cubic SnRuMn2 [F-43m, No. 216]; SCAN; atomic volume: 15.5 Å3/atom
Al2Co3Ge2 [Immm, No. 71], +0.5% equibiaxial strain in (100); DFT (r2SCAN); atomic volume: 12.8 Å3/atom
Al2MgSi2 [P-3m1, No. 164]; DFT (r2SCAN); atomic volume: 19.0 Å3/atom
ScLuGe2 [Amm2, No. 38]; DFT (r2SCAN); atomic volume: 20.0 Å3/atom
NbVN2 [Pmc21]; AM05; atomic volume: 9.6 Å3/atom
Cu2CdTiSTe3 [Cm]; BEEF-vdW; atomic volume: 27.8 Å3/atom
Cd4MgS4Se [R3m], +0.8% biaxial strain in the (11-20) plane; PET-OMAD-S (machine-learned potential); atomic volume: 25.1 Å3/atom
ordered Y2Si0.5Ge0.5S [I-4m2, No. 119]; SCAN+rVV10; atomic volume: 23.0 Å3/atom
GaPtZr [P6_3/mmc, No. 194], uniaxially strained by +1.5% along [11-20]; hybrid DFT (HSE06); atomic volume: 17.2 Å3/atom
lead metastannate (PbSnO3) [C2/m, No. 12]; DFT-PBEsol; atomic volume: 15.0 Å3/atom; vs experiment: PbSnO3 (Fd-3m): volume = 15.39 Å³/atom (diffraction)
Ga3Al2BP6 [P3m1]; GFN1-xTB (tight binding); atomic volume: 20.4 Å3/atom
PbCdN2 [I-42d, No. 122]; DFT (r2SCAN); atomic volume: 17.0 Å3/atom